| crystal | space group | system | theory | remark | result | expt. |
|---|---|---|---|---|---|---|
| ordered Cd0.6Zn0.4Se | R3m | under biaxial strain of +1.5% in the (11-20) plane, other dimensions fixed | r2SCAN | - | conduction-band effective mass 0.10 mₑ | - |
| MgP2W2O10 | P1 | - | r2SCAN | doubtful: it includes the strain energy of another functional's geometry | ΔHf -2.22 eV atom⁻¹ | - |
| NaH2As3O9 | P-1 | - | r2SCAN | - | lattice parameter a 7.215 Å; lattice parameter b 7.554 Å; unit-cell parameter c 7.855 Å; volumetric mass density 3.773 g cm⁻³; average nearest-neighbour interatomic distance 1.555 Å | a = 7.167, b = 7.575, c = 7.85 Å (diffraction structure determination, on the paper's own axes) |
| TiIrSi2 | P21/m | - | PBE+SOC | - | near-Fermi-level density of states (DOS, window half-width ≈ 0.2 eV) 0.554 states/eV per atom | - |
| AgHgIn6 | P-6m2 | - | PBEsol | - | near-Fermi-level density of states (DOS, window half-width ≈ 0.2 eV) 0.396 states/eV per atom | - |
| CrAlBr6 | - | free-standing 2D crystal | PBE | - | total magnetic moment per atom 0.38 μB per atom | - |
| GeSi2O6 | C222 | [100] axis strained uniaxially by -0.8% | PBE | - | lattice parameter a 5.126 Å; lattice parameter b 9.115 Å; unit-cell parameter c 5.723 Å; volumetric mass density 2.792 g cm⁻³; average nearest-neighbour interatomic distance 1.636 Å; minimum first-shell distance around Si 1.619 Å | - |
| TaNb6N7 | P-6m2 | (0001) plane strained biaxially by -1.2% | PBE | - | lattice parameter a 2.923 Å; unit-cell parameter c 20.29 Å; volumetric mass density 9.251 g cm⁻³; average nearest-neighbour interatomic distance 2.223 Å; minimum first-shell distance around Nb 2.223 Å; largest Nb–ligand distance in the first coordination shell 2.232 Å | - |
| Al3As2Sb | P3m1 | +0.75% uniaxial strain along [0001] | r²SCAN+D3(BJ) | - | atomic volume 24.8 A^3/atom | - |
| SnGe3O8 | P2 | +1% uniaxial strain along [001] | PBEsol | - | conduction-band effective mass 0.19 mₑ | - |
| ZnIn2Se4 | I-4 | - | PBEsol | - | lowest optical phonon frequency at Γ (imaginary shown as negative) 64.89 cm-1 | - |
| CoNiSnO4 | Imma | - | r2SCAN | - | total magnetic moment per atom 0.14 μB per atom | - |
| TiIr2NbO8 | Imm2 | - | PBEsol | - | volumetric mass density 8.276 g cm⁻³; average nearest-neighbour interatomic distance 1.951 Å; lattice parameter a 6.651 Å; lattice parameter b 6.740 Å; unit-cell parameter c 5.847 Å; ⟨d⟩ from the Ti site to its 6 NNs 1.976 Å | - |
| NiIn2 | P-3m1 | - | PBE | - | near-Fermi-level density of states (DOS, window half-width ≈ 0.2 eV) 0.679 states/eV per atom; mean Fermi speed 5.674 10⁵ m/s | - |
| CoNi4Cu5 | P-6m2 | - | PBEsol | - | ΔHf 0.05 eV atom⁻¹ | - |
| YAl2Cu3O6 | C2/m | - | HSE06 | - | computed minimum vertical band gap 3.488 eV | - |